## orthorhombic Ni2Al2O5 in No. 51
r2SCAN+U results
mass density: 4.94 g/cc
energy above the lowest-energy combination of other phases: 27 meV/atom

## tetragonal Ti2CrSn4 in No. 123
r2SCAN results
maximum magnetic moment on an individual atom: 3.82 μ_B
magnetic polarization J: 0.36 T
magnitude of the spin polarization at the Fermi level: 1 %
energy by which FM order is favored over the best competing order: 42 meV per magnetic atom

## cubic Co2Pt3 in No. 213
r2SCAN results
E_form: -0.09 eV per atom

## Ru5PdGa6 in Immm, (101) surface
r2SCAN results
electron work function: 4.38 eV

## monoclinic Mo3O8 in No. 12
r2SCAN+U results
net magnetization: 0.00 μB/atom

## tetragonal strontium metaniobate (SrNb2O6) in No. 123
r2SCAN results
volume: 13.7 A^3/atom
expt.: SrNb2O6 (P21/c): volume = 13.18 Å³/atom (diffraction)

## tetragonal Fe2ZrO4 in No. 82
r2SCAN results
mass density: 5.95 g/cc
energy above the lowest-energy combination of other phases: 166 meV/atom
atomisation energy per atom: 6.03 eV per atom

## trigonal FeHfNS2 in No. 156
r2SCAN+rVV10 results
mass density: 6.33 g/cc
energy above the lowest-energy combination of other phases: 84 meV/atom
atomisation energy per atom: 5.73 eV per atom
N(EF): 0.13 per eV per atom